1. orthorhombic GeS in Pnma: r²SCAN+D3 average volume per atom 22 Å3/atom; vs expt.: volume 20.48 Å³/atom (diffraction)